compound  symmetry  system  experimental value  method  remark  result
α-MoTe$_{2}$  -  I atom occupying a Te lattice site, 1 in 16  -  WC  doubtful: it includes the strain energy of another functional's geometry  substitution energy 0.8 eV
ordered Ga$_{0.75}$Al$_{0.25}$As  P$\bar{4}$m2  under +1% of biaxial strain in the (001) plane  -  PBEsol  -  lattice constant a 4.066 Å; lattice constant c 11.15 Å
ordered Sc$_{0.75}$In$_{0.25}$N  Cmmm  Sn atom occupying an In lattice site, 1 in 4  -  PBE  -  calculated widest gap near the Fermi level 0.753 eV; calculated gap between filled and empty levels 0.000 eV
cubic SrTiO$_{3}$  Pm$\bar{3}$m  -  band gap = 3.25 eV (perovskite, indirect)  HSEsol  -  calculated widest gap near the Fermi level 3.262 eV; calculated gap between filled and empty levels 3.262 eV
ordered Hf$_{1.5}$Ti$_{0.5}$SiC$_{3}$  P31m  -  -  LDA  doubtful: the cell and its end members may not have kept one structure  energy of mixing from HfSiC2 and HfTiC2 in the P3m1 structure 56.09 meV/atom
ScCu$_{3}$In$_{2}$O$_{6}$  C2/m  (010) surface plane, 14.8 Å film  -  PBEsol  -  surface energy 1.0 J/m2
HfO2  P42/nmc  (100) surface, 7.1 Å film  -  r2SCAN  -  ionization energy 6.1 eV
AlCu  P$\bar{6}$m2  -  AlCu (C2/m): volume = 14.03 Å³/atom (diffraction)  PET-OMAD-S (machine-learned potential)  -  volume 13 Å³/atom
InBF$_{4}$  Pnma  neutral F vacancy defect (site 2 of 3), 24-atom cell  -  HSE06@PBE  -  calculated widest gap near the Fermi level 2.288 eV; calculated gap between filled and empty levels 1.678 eV; net spin moment of the cell 1 μB; largest spin moment on one atom 0.123 μB
ZnSiN$_{2}$  P3m1  (11$\bar{2}$0) surface plane, 7.7 Å film  -  HSE06@PBE  -  electron affinity 3.7 eV
ordered In$_{0.5}$Ga$_{0.5}$N  Pmc2$_{1}$  -  In0.5Ga0.5N (alloy, wurtzite, P63mc): band gap = 1.75 eV (film, 295 K, optical absorption)  HSE06@PBE  -  calculated widest gap near the Fermi level 1.561 eV; calculated gap between filled and empty levels 1.561 eV
TiIn$_{3}$O$_{6}$  R3  -  -  revPBE  -  largest spin moment on one atom 0.393 μB
zinc-blende ZnSe  F-43m  (110) surface, 10.0 Å film  bulk ZnSe (F-43m): band gap = 2.7 eV (bulk)  PBE0@PBE  -  calculated band gap 3.5 eV
Ta5Ge3  Fmmm  neutral Ge vacancy (9-fold site), 32-atom cell, Ta-rich  -  PET-OMAD-S (machine-learned potential)  -  formation energy 1.0 eV
SrPd2Ge2  I4/mmm  (100) surface, 6.6 Å film  -  optB88-vdW  -  density of states within about 0.2 eV of the Fermi level 0.462 states/eV per atom
In$_{2}$S$_{3}$  R$\bar{3}$c  -  -  PET-OMat-S (machine-learned potential)  -  shear modulus (Hill average) 21.90 GPa; Young's modulus (Hill average) 59.50 GPa; elastic constant C11 111.6 GPa; elastic constant C12 63.30 GPa; elastic constant C13 45.64 GPa; elastic constant C33 101.2 GPa
CdHg$_{4}$ZnSe$_{3}$Te$_{3}$  Cm  -  -  r2SCAN  -  formation energy -0.3 eV/atom
wurtzite CdS  P63mc  (10-10) surface, 3.6 Å film  CdS (P63mc): electron affinity = 4.8 eV (single crystal, photoemission)  PBE+D3(BJ)  -  electron affinity 3.8 eV
rutile-type IrO$_{2}$  -  -  formation enthalpy = -242 kJ/mol  PBE  -  formation energy -0.8 eV/atom
ordered AgTiSi$_{0.5}$Ge$_{0.5}$  Pmn2$_{1}$  (100) surface plane, 7.6 Å film  -  LDA  -  density of states within about 0.2 eV of the Fermi level 0.956 states/eV per atom
Mg$_{6}$S$_{5}$Se  P3m1  Sb atom occupying a Se lattice site, 1 in 4  -  PBE  doubtful: the moment doesn't fit the electron count, so bands are partly filled on this k-mesh  net spin moment of the cell 0.778 μB; largest spin moment on one atom 0.438 μB
Hg2ZnCdTe4  I-42m  -  -  SevenNet-l3i5 (machine-learned potential)  -  bulk modulus 36 GPa
ordered Al$_{0.5}$In$_{0.5}$GaO$_{3}$  R3  -  -  PBEsol  -  density 6.218 g/cm³; mean distance to the nearest neighbour 1.935 Å; lattice constant a 5.089 Å; lattice constant c 13.48 Å; mean distance from In to its 6 nearest neighbours 2.177 Å; mean distance from Al to its 6 nearest neighbours 1.943 Å
Au$_{2}$PbP$_{2}$  Cmcm  -  volume = 20.64 Å³/atom (diffraction)  PET-OMat-S (machine-learned potential)  -  volume 22 Å³/atom
ordered In$_{0.5}$Ga$_{0.5}$As$_{0.25}$Sb$_{0.75}$  R3m  neutral Ga vacancy defect (next to 1 As and 3 Sb), 32-atom cell  -  r2SCAN  -  density of states within about 0.4 eV of the Fermi level 0.250 states/eV per atom
ordered In$_{0.5}$Al$_{0.5}$P$_{0.5}$Sb$_{0.5}$  R3m  (11$\bar{2}$0) surface plane, 6.4 Å film  -  HSE06@PBE  -  ionization energy 5.4 eV
NiCuO$_{4}$  Imma  (110) surface plane, 4.0 Å film  -  PBE  doubtful: it includes the strain energy of another functional's geometry  surface energy 0.8 J/m2
TaNb$_{2}$C$_{3}$  P$\bar{3}$m1  -  -  BLYP  -  density of states within about 0.4 eV of the Fermi level 0.347 states/eV per atom
GaAl2N3  P3m1  C substituting for N (site 2 of 6), 16.7% C  -  PBEsol  doubtful  net spin moment of the cell 0.210 μB; largest spin moment on one atom 0.120 μB
ordered Al$_{0.6}$Ga$_{0.4}$As$_{0.2}$Sb$_{0.8}$  Cm  -  -  PBEsol  -  volume 28 Å³/atom
ordered Hf$_{0.5}$Zr$_{0.5}$O$_{2}$  P2$_{1}$  (001) surface plane, 10.5 Å film  -  r2SCAN  doubtful: it includes the strain energy of another functional's geometry  surface energy 2.8 J/m2
TiCrN$_{2}$  P4/mmm  Ni atom occupying a Cr lattice site, 1 in 8  -  r2SCAN  doubtful: two programs disagree under PBEsol  net spin moment of the cell 19.61 μB